TPSS predicts that AuAl [Pnma] has a density of states within about 0.2 eV of the Fermi level of 0.232 states/eV per atom.
hybrid DFT (HSE06) predicts that Al$_{2}$ZnPtSr [I4mm, no. 107] has a density of states within about 0.2 eV of the Fermi level of 0.449 states/eV per atom, a shear modulus (Hill average) of 31.44 GPa, a Young's modulus (Hill average) of 81.84 GPa, an elastic constant C11 of 99.08 GPa, an elastic constant C12 of 41.45 GPa and an elastic constant C13 of 57.96 GPa.
DFT-LDA gives InBP$_{2}$ [R3m, no. 160] a density of states within about 0.2 eV of the Fermi level of 0.063 states/eV per atom.
DFT (PBEsol) predicts that CrB-type niobium monoboride (+3% shear, axes [001] and [010]) has a density of states within about 0.2 eV of the Fermi level of 0.237 states/eV per atom, a mean Fermi velocity of 5.980 10⁵ m/s, an energy relative to the unstrained cell of 6.380 meV/atom and a shear stress of 6.034 GPa.
SOGGA predicts that ruthenium [R$\bar{3}$m, no. 166] has a density of states within about 0.2 eV of the Fermi level of 0.832 states/eV per atom and a mean Fermi velocity of 5.540 10⁵ m/s.
r²SCAN+D3(BJ)-ATM gives ZrTiN2 [R-3m] a density of states within about 0.2 eV of the Fermi level of 0.389 states/eV per atom, a mean Fermi velocity of 6.797 10⁵ m/s, a Drude plasma energy (mean over directions) of 7.481 eV, a Drude plasma energy (in the basal plane) of 7.364 eV, a Drude plasma energy (along c) of 7.708 eV and a resistivity times mean free path, ρλ (mean over directions) of 7.017 10⁻¹⁶ Ω m².
DFT (r2SCAN) gives ZrPdIn2 [P4/mmm] a density of states within about 0.2 eV of the Fermi level of 0.382 states/eV per atom, a mean Fermi velocity of 6.460 10⁵ m/s, a Drude plasma energy (mean over directions) of 4.923 eV, a Drude plasma energy (in the basal plane) of 4.771 eV, a Drude plasma energy (along c) of 5.216 eV and a resistivity times mean free path, ρλ (mean over directions) of 14.79 10⁻¹⁶ Ω m².
Measurements on Mn2YbSb2 (P-3m1) find an ordered moment of 3.6 μB (trigonal CaAl2Si2-type, for Mn, neutron diffraction). hybrid DFT (HSE06) gives Mn₂YbSb₂ [P3̄m1, no. 164] (remark: not the ground state) a density of states within about 0.2 eV of the Fermi level of 0.059 states/eV per atom, a spin polarisation near the Fermi level of -35.36 % and a largest spin moment on one atom of 4.566 μB.
HSE06+D3(BJ) gives VCu$_{2}$S$_{4}$ [P$\bar{4}$2m, no. 111] ((001)-plane biaxial strain: +2.4%, cell clamped out of plane) a density of states within about 0.2 eV of the Fermi level of 0.590 states/eV per atom, an energy relative to the unstrained cell of 8.038 meV/atom and a mean in-plane stress, positive in tension of 2.719 GPa.
HSE12s gives Mg2CoSn [P63/mmc] a density of states within about 0.2 eV of the Fermi level of 0.384 states/eV per atom.
rVV10 predicts that Ti2Pd2InGa [P-6m2] has a density of states within about 0.2 eV of the Fermi level of 0.750 states/eV per atom.
OFR2 predicts that anti-CdI2-type dititanium oxide has a density of states within about 0.2 eV of the Fermi level of 0.339 states/eV per atom and a mean Fermi velocity of 4.086 10⁵ m/s.
optB88-vdW predicts that K2VI3F [Immm] has a density of states within about 0.2 eV of the Fermi level of 0.324 states/eV per atom, a spin polarisation near the Fermi level of 100 % and a largest spin moment on one atom of 2.632 μB.
DFT (PBEsol) gives Cd2NH [R-3m] a density of states within about 0.2 eV of the Fermi level of 0.246 states/eV per atom and a mean Fermi velocity of 3.236 10⁵ m/s.
LAK predicts that NbMoCo2 [Cmmm] has a density of states within about 0.2 eV of the Fermi level of 0.919 states/eV per atom and a mean Fermi velocity of 4.201 10⁵ m/s.
vdW-DF-cx predicts that NiLaSr₂ [P4mm, no. 99] has a density of states within about 0.2 eV of the Fermi level of 0.963 states/eV per atom and a mean Fermi velocity of 2.437 10⁵ m/s.
DFT (r2SCAN) predicts that In$_{5}$RhLa [P4/mmm, no. 123] has a density of states within about 0.2 eV of the Fermi level of 0.323 states/eV per atom.
r²SCAN-L predicts that CdY3C [Pm-3m] (on the lattice of MgY3C) (remark: doubtful: the average over energy may be far from the value at the Fermi level itself, and can even change the other way) has a density of states within about 0.2 eV of the Fermi level of 1.360 states/eV per atom.
hybrid DFT (HSE06) gives AgTi$_{2}$ZrN [P4/mmm, no. 123] (+2% uniaxial deformation along [110]) a density of states within about 0.2 eV of the Fermi level of 0.455 states/eV per atom, an energy relative to the unstrained cell of 4.718 meV/atom and a uniaxial stress, positive in tension of 5.175 GPa.
hybrid DFT (HSE06) gives SnZnTi$_{2}$ [P4/mmm, no. 123] (in the unit cell of Ti$_{2}$ZnAl) a density of states within about 0.2 eV of the Fermi level of 0.560 states/eV per atom and a mean Fermi velocity of 4.168 10⁵ m/s.
hybrid DFT (HSE06) gives Al$_{5}$Rh$_{3}$ [Cmm2, no. 35] a density of states within about 0.2 eV of the Fermi level of 0.327 states/eV per atom.
hybrid DFT (HSE06) predicts that SrAlF6 [Fm-3m] (+3.6% biaxial strain in the (001) plane, other dimensions held) has a density of states within about 0.2 eV of the Fermi level of 1.616 states/eV per atom, an energy relative to the unstrained cell of 16.64 meV/atom and a mean in-plane stress, positive in tension of 3.403 GPa.
optB88-vdW gives AlAg$_{3}$ [Pm$\bar{3}$m, no. 221] (in the unit cell of Ag$_{3}$In) a density of states within about 0.2 eV of the Fermi level of 0.339 states/eV per atom and a mean Fermi velocity of 10.93 10⁵ m/s.
DFT (PBEsol) gives CoCr$_{2}$ [Fd$\bar{3}$m, no. 227] a density of states within about 0.2 eV of the Fermi level of 1.079 states/eV per atom.
DFT-LDA predicts that NiCu$_{3}$ [Pm$\bar{3}$m, no. 221] (in the unit cell of Cu$_{3}$Al) has a density of states within about 0.2 eV of the Fermi level of 0.579 states/eV per atom, a mean Fermi velocity of 4.114 10⁵ m/s and a largest spin moment on one atom of 0.000 μB.
hybrid DFT (HSE06) gives MoNb$_{5}$ [Cmmm, no. 65] a density of states within about 0.2 eV of the Fermi level of 0.853 states/eV per atom.
DFT (PBEsol) predicts that Sn$_{2}$GeSi [P3m1, no. 156] has a density of states within about 0.2 eV of the Fermi level of 0.170 states/eV per atom, a shear modulus (Hill average) of 26.58 GPa, a Young's modulus (Hill average) of 68.63 GPa, an elastic constant C11 of 86.83 GPa, an elastic constant C12 of 43.24 GPa and an elastic constant C13 of 28.60 GPa.
DFT (PBEsol) gives SnFeMnV [F$\bar{4}$3m, no. 216] a density of states within about 0.2 eV of the Fermi level of 0.261 states/eV per atom and a mean Fermi velocity of 2.227 10⁵ m/s.
DFT (PBEsol) gives Ta5V [P4/mmm] (-1.5% uniaxial strain along [110]) a density of states within about 0.2 eV of the Fermi level of 1.427 states/eV per atom, an energy relative to the unstrained cell of 2.171 meV/atom and a uniaxial stress, positive in tension of -2.802 GPa.
r²SCAN-L gives YInO$_{2}$ [R$\bar{3}$m, no. 166] a density of states within about 0.2 eV of the Fermi level of 0.218 states/eV per atom and a mean Fermi velocity of 5.021 10⁵ m/s.
hybrid DFT (HSE06) gives Al$_{4}$CuIr$_{2}$Ag [P4mm, no. 99] a density of states within about 0.2 eV of the Fermi level of 0.221 states/eV per atom.
HSE03 predicts that GaCuNiLa [R3m, no. 160] (+3% strain along [1$\bar{1}$00], no Poisson relaxation) has a density of states within about 0.2 eV of the Fermi level of 0.644 states/eV per atom, a mean Fermi velocity of 4.261 10⁵ m/s, an energy relative to the unstrained cell of 7.018 meV/atom and a uniaxial stress, positive in tension of 3.819 GPa.